Lattice constant a, by material and method

NiCuSb2 (P-3m1): calculated: DFT (r2SCAN) 4.063 Å; DFT-PBE 4.106 Å; DFT-PBEsol 4.043 Å | lab: 4.057 Å (300 K, synchrotron powder XRD); 4.051 Å (diffraction)
tetragonal Ba2CoSi2O7: calculated: DFT-PBEsol 8.204 Å; hybrid DFT (HSE06) 8.234 Å; PBE+U 8.294 Å; DFT (r2SCAN) 8.228 Å | lab: 8.171 Å (293 K, diffraction)
TiMo2AlC2 MAX phase: calculated: DFT (r2SCAN) 2.988 Å | lab: 2.997 Å (powder XRD)
rock-salt HfC: calculated: hybrid DFT (HSE06) 4.63 Å; DFT-PBEsol 4.607 Å; r2SCAN+rVV10 4.631 Å; DFT-PBE 4.652 Å; PBE0 4.642 Å; DFT (r2SCAN) 4.634 Å; DFT (LDA) 4.578 Å; r2SCAN+D4 4.633 Å | lab: 4.636 Å (powder, X-ray diffraction)
half-Heusler CoMnSb: calculated: DFT-PBEsol 5.728 Å; DFT-PBE 5.819 Å | lab: 5.9 Å (cubic fluorite-like); 5.899 Å (C1)
GdIn3 (Pm-3m): calculated: DFT-PBEsol 4.581 Å; DFT-PBE 4.675 Å; DFT (r2SCAN) 4.639 Å; hybrid DFT (HSE06) 4.647 Å; PBE0 4.641 Å; r2SCAN+D4 4.613 Å; revPBE+D3 4.576 Å; DFT (LDA) 4.522 Å | lab: 4.606 Å (powder, 297 K, X-ray diffraction); 4.61 Å (AuCu3 type, X-ray diffraction); 4.607 Å (single crystal, 295 K, X-ray diffraction)
Nb3MnS6 (P6322): calculated: DFT (r2SCAN) 5.823 Å | lab: 5.782 Å (ordered 2s-NbS2 superstructure, X-ray powder diffraction)
U2BiN2 (I4/mmm): calculated: DFT-PBEsol 3.853 Å | lab: 3.929 Å
Mg2Rh5B2Ge (P4/mbm): calculated: DFT (r2SCAN) 9.332 Å | lab: 9.317 Å
LaI2 (I4/mmm): calculated: PBE+D3(BJ) 3.901 Å | lab: 3.922 Å (diffraction)
ilmenite-type KSbO3: calculated: DFT-PBE 5.48 Å; DFT (r2SCAN) 5.397 Å; DFT-PBEsol 5.419 Å | lab: 5.361 Å (diffraction)
Be12Mn (I4/mmm): calculated: DFT-PBE 7.192 Å; DFT-PBEsol 7.165 Å | lab: 7.276 Å (ThMn12 type)
U2O2Te (I4/mmm): calculated: DFT-PBEsol 3.878 Å | lab: 3.964 Å (tetragonal)
Yb2Ni12P7 (P-6): calculated: DFT-PBEsol 8.944 Å; rVV10 9.13 Å; DFT-PBE 9.064 Å; DFT (LDA) 8.86 Å; PBE+D3 8.959 Å; DFT (r2SCAN) 8.985 Å; hybrid DFT (HSE06) 8.992 Å; PBE0 8.99 Å | lab: 9.051 Å (diffraction)
β-brass (CuZn) (Pm-3m): calculated: DFT (r2SCAN) 2.923 Å; r2SCANh 2.923 Å; r2SCAN+rVV10 2.906 Å; DFT-PBE 2.967 Å; PBE0 2.959 Å; hybrid DFT (HSE06) 2.962 Å; SCAN 2.902 Å; DFT-PBEsol 2.91 Å | lab: 2.94 Å (β-brass, CsCl type, 298 K)
PrC3O6H3 (R3m): calculated: DFT-PBEsol 10.59 Å | lab: 10.634 Å (296 K, diffraction)